Crystal, Symmetry, System, Theory, Remark, Result, measured
WNbC2, R-3m, -, DFT-PBE, -, calculated density 11.54 g/cm³; average distance from each atom to its closest neighbor 2.202 angstrom; lattice parameter along the a axis 3.130 angstrom; cell parameter along the c axis 15.30 angstrom; average nearest-neighbor distance at the 6-coordinate W site 2.192 angstrom, -
ordered PbSe0.5Te0.5, P4/mmm, "P2/m-type order, 67% pairs of dissimilar atoms", DFT-HSE06, doubtful: it includes the strain energy of another functional's geometry, configurational energy (R-3m ordering taken as zero) 26.41 meV/atom, -
Sr2Cu3O4Cl2, I4/mmm, at the lattice parameters of Sr2Cu3O4Br2, PW91, doubtful, magnetic moment 0.0 μB per atom, -
ordered W0.5Mo0.5N, P3m1, -, PET-OMat-S (machine-learned potential), -, min. optical phonon freq. at Γ (imag. as negative) 83.99 cm^-1, -
GeSi5C6, P3m1, -, HSE06@PBE, -, calculated bandgap energy 2.1 eV, -
TaRuO4, P21/c, -, DFT-PBE, -, maximum spin magnetic moment on a single atom 0.586 Bohr magnetons, -
silicon(IV) oxide, P213, under uniaxial strain of -1.2% in the [110] direction, BKS (force field), -, volume per atom 14 Å³ per atom, unstrained SiO2 (P213): volume = 15.29 Å³/atom (diffraction)
VSn2S6, P-3m1, at 2 GPa, HSEsol, -, magnetic moment 0.1 μB per atom, -
Cs2PbHgBr6, P4/mmm, -, SevenNet-0 (machine-learned potential), -, volume per atom 40 Å³ per atom, -
Zn2YNbO6, Cc, -, DFT-PBE, doubtful, conduction-band effective mass 3.91 m0, -
SrCa6Sn, P4/mmm, -, SevenNet-0 (machine-learned potential), -, min. optical phonon freq. at Γ (imag. as negative) 35.37 cm^-1, -
diamond (carbon), -, at 6 GPa, PBE0, -, "calculated direct gap Eg,dir 7.879 eV", "C (diamond, Fd-3m) at ambient pressure: smallest direct gap = 7.3 eV"
NiTi, P21/m, (010) in-plane biaxial strain of -1.5%, PET-MAD-S 1.6 (machine-learned potential), -, strain energy Es 3.052 meV/atom; mean biaxial stress (tension positive) -2.451 GPa, -
B2NSb, P-6m2, -, DFT (LDA), -, formation energy from the elements 1.5 eV per atom, -
monoclinic zirconium(IV) oxide, P21/c, -, vdW-DF-C09, -, formation energy from the elements -3.8 eV per atom, formation enthalpy = -1100.6 kJ/mol (baddeleyite)
MoGeSi, I4mm, +2% biaxial strain in the (001) plane, DFT-PBEsol, doubtful, average DOS within approximately ±0.2 eV of the Fermi level 0.112 states/eV per atom, -
Al3PNSb, Imm2, -, DFT-PBE, -, formation energy from the elements -0.3 eV per atom, -
Zr3GeO8, I-42m, -, DFT-PBEsol, -, GH 65.83 GPa; polycrystalline Young's modulus (Hill) 179.2 GPa; elastic stiffness constant C11 390.6 GPa; elastic stiffness constant C12 185.4 GPa; elastic stiffness constant C13 116.5 GPa, -
δ-MoN, P63mc, -, DFT (LDA), -, average DOS within approximately ±0.4 eV of the Fermi level 0.409 states/eV per atom, -
FeSi-type osmium monosilicide, P213, -, DFT-PBEsol, without LO-TO splitting, highest optical phonon frequency at Γ 478 cm^-1, -
Ti3N2O3, Cm, +0.5% biaxial strain in the (010) plane, DFT-PBE, -, directional harmonic mean hole mass ⟨1/mh*⟩⁻¹ 1.007 m0; strain energy Es 0.414 meV/atom; mean biaxial stress (tension positive) 1.359 GPa, -
thallium thiogallate, I4/mcm, -, DFT-r2SCAN, -, formation energy from the elements -0.7 eV per atom, -
LiPSe2, Cc, -, PET-OMAD-S (machine-learned potential), -, formation energy from the elements -0.5 eV per atom, -
GeBiInTe4, -, "sheet, +0.5% biaxial strain in its plane", PBE0, -, "calculated direct gap Eg,dir 1.701 eV", -
BaSr2Cl6, P-6, -3% biaxial strain in the (0001) plane, DFT-r2SCAN, -, lattice parameter along the a axis 7.651 angstrom; cell parameter along the c axis 4.596 angstrom; calculated density 3.744 g/cm³; average distance from each atom to its closest neighbor 2.979 angstrom; minimum first-shell coordination distance d_min of Cl 2.860 angstrom; d_max from Cl to its first coordination shell 3.659 angstrom, -
tetragonal lead(II) titanate, -, (001) in-plane biaxial strain of +2.4%, DFT-PBEsol, doubtful; without LO-TO splitting, highest optical phonon frequency at Γ 603 cm^-1, "unstrained PbTiO3 (tetragonal, P4mm): highest zone-centre phonon = 794 cm⁻¹ (single crystal, A1(LO3) mode, Raman)"
ordered MgCl1.5Br0.5, P3m1, -, PET-MAD-S 1.6+D3(BJ) (machine-learned potential), -, min. optical phonon freq. at Γ (imag. as negative) 31.80 cm^-1, -
Cr2VAs2I2, C2/m, "under biaxial strain of +2% in the (001) plane, other dimensions fixed", SevenNet-0 (machine-learned potential), -, strain energy Es 5.147 meV/atom; mean biaxial stress (tension positive) 1.746 GPa, -
NiCuGe2, Pnnm, -, PET-OMat-S (machine-learned potential), -, volume per atom 15 Å³ per atom, -
Ag2PbBiI, P3m1, -, DFT (LDA), -, volume per atom 29 Å³ per atom, -
VSSe, -, "sheet, at the lattice parameters of MoSSe", DFT-PBE, -, average distance from each atom to its closest neighbor 2.407 angstrom; distance between the outermost atomic planes 3.088 angstrom; average nearest-neighbor distance at the 6-coordinate V site 2.432 angstrom, -
InAg7O4, C2/m, at 20 GPa, vdW-DF-C09, -, volume per atom 14 Å³ per atom, -